DFT results

compound; symmetry; theory; result; measured
Ba-Ag-In compound Ba5AgIn4; #123; r²SCAN; N(EF) 0.67 per eV per atom; -
NaMgSbTe3; P21/m; r²SCAN+rVV10; "calculated minimum direct band gap 1.35 eV; calculated band gap with SOC 1.07 eV"; -
MgRh4Se8; F-43m; r²SCAN; "abs. cross section per particle volume (small sphere in water, 400–700 nm) 13 μm²/μm³; abs. cross section per particle volume (small sphere in water, 700–1350 nm) 4.4 μm²/μm³"; -
Sr3In(BO3)3; #148; r²SCAN; effective mass of electrons 0.62 m_0; -
bismuth orthoarsenate; #31; HSE; "calculated minimum direct band gap 4.46 eV; calculated band gap with SOC 3.52 eV; calculated min. direct gap (incl. SOC) 3.66 eV"; -
Mg3GaSn2; C2/c; r²SCAN; formation energy -0.07 eV atom⁻¹; -
neptunium cobalt beryllium phosphide (NpCoBeP2); #119; r²SCAN; "mean Np Bader volume 19.1 Å³; mean Co Bader volume 11.5 Å³; mean Be Bader volume 2.1 Å³; mean P Bader volume 19.1 Å³"; -
Ba-Ca-Au-Sn compound Ba2CaAu3Sn4; #115; r²SCAN; K0 54 GPa; -
C16H24Cl2N2O4; P-1; r²SCAN+rVV10; average volume per atom 8.4 Å3/atom; volume 8.71 Å³/atom (100 K, diffraction)
Yb-Cu-Bi compound YbCuBi; #186; r²SCAN; "unscreened Drude plasma energy 1.79 eV; smallest eigenvalue of the unscreened plasma frequency tensor 1.28 eV; lowest bulk plasmon energy 12.70 eV; solar absorptance αs (opaque) 54 %; luminous transmittance T_lum for a 10 nm thin film 23 %; hyperbolic window width 0.00 eV"; -
Sc8PSe4S3; #166; r²SCAN; "number of 3d electrons per scandium atom in filled states 2.0; normalized first moment of the occupied Sc 3d projected density of states about EF -3.36 eV; number of 3p electrons per phosphorus atom in filled states 4.0; normalized first moment of the occupied P 3p projected density of states about EF -3.86 eV; number of 4p electrons per selenium atom in filled states 4.8; normalized first moment of the occupied Se 4p projected density of states about EF -4.79 eV"; -
barium uranium oxide (Ba2UO4); #55; r²SCAN+U; "number of 2p electrons per oxygen atom in filled states 5.0; VBM-referenced center of mass of the occupied O 2p partial DOS -3.95 eV"; -
Mg-Au compound MgAu3; #63; r²SCAN; average volume per atom 17.2 Å3/atom; volume 16.92 Å³/atom (diffraction)
Na2MnZr2S6; C2/m; r²SCAN; "shortest Zr–S bond length 2.57 Å; shortest Mn–S bond length 2.58 Å; shortest Na–S bond length 2.86 Å"; -
LaZn2Ge2; P4/nmm; r²SCAN; "ħω_p 4.81 eV; Fermi-surface rms average of vF 8.85 ×10⁵ m/s; product of electrical resistivity ρ and carrier mean free path λ 20.4 ×10⁻¹⁶ Ω m²; ħω_p,min 1.54 eV; largest intraband plasma frequency 5.79 eV; product of bulk resistivity and mean free path (ρ0λ) along the optimal axis 14.3 ×10⁻¹⁶ Ω m²"; -
Ta-Al compound TaAl5; #182; r²SCAN; "number of 5d electrons per tantalum atom in filled states 4.5; normalized first moment of the occupied Ta 5d projected density of states about EF -1.69 eV; number of 3p electrons per aluminum atom in filled states 2.1; normalized first moment of the occupied Al 3p projected density of states about EF -3.84 eV"; -
LuMnSi; Pnma; r²SCAN; "maximum spin moment within an atomic sphere 3.49 μB; energy difference E_non-AM − EAM between the most stable non-altermagnetic and altermagnetic orders -13 meV per magnetic atom"; ordered moment 2.18 μB (for Mn, at 2 K, by neutron diffraction)
Mg2MnF6; P-31m; r²SCAN+U; maximum spin moment within an atomic sphere 4.32 μB; -
C30H34; P-1; r²SCAN+rVV10; "DOS effective mass md* of the conduction band 3.7 m_0; electron effective density of states (Nc) at 300 K 1.8e+20 cm^-3; energy of the next conduction band above the lowest one 1.54 eV; effective mass of holes 2.6 m_0; hole DOS mass mdh 5.7 m_0; VB effective density of states at 300 K 3.4e+20 cm^-3"; -
Y-Ag compound Y5Ag3; #123; r²SCAN; magnetic moment per atom 0.00 μ_B/atom; -
silver scandium tin sulfide (Ag2Sc2SnS6); #12; r²SCAN+SOC; "hole-band spin splitting 0.00 meV; VB spin-splitting coefficient α 0.00 eV Å; spin-orbit-induced spin splitting in the conduction band 0.00 meV; conduction-band spin-splitting coefficient α 0.00 eV Å"; -
Sc-Mg-Ag-Au compound Sc2Mg3Ag2Au; #115; r²SCAN; "elastic constant C11 132 GPa; elastic constant C12 29.5 GPa; elastic constant C13 60.4 GPa; elastic constant C33 88.6 GPa; elastic constant C44 52.3 GPa; elastic constant C66 18.8 GPa"; -
In-Ga-Al compound In2Ga5Al; #2; r²SCAN; "In 5s projected DOS at the Fermi level (states/eV per In atom) 0.10; In 5p projected DOS at the Fermi level (states/eV per In atom) 0.23; Ga 4s projected DOS at the Fermi level (states/eV per Ga atom) 0.072; Ga 4p projected DOS at the Fermi level (states/eV per Ga atom) 0.27; Al 3p projected DOS at the Fermi level (states/eV per Al atom) 0.20"; -
zinc cobalt sulfide (ZnCo4S8); #216; r²SCAN; crystallographic density Dx 4.35 g/cm³; -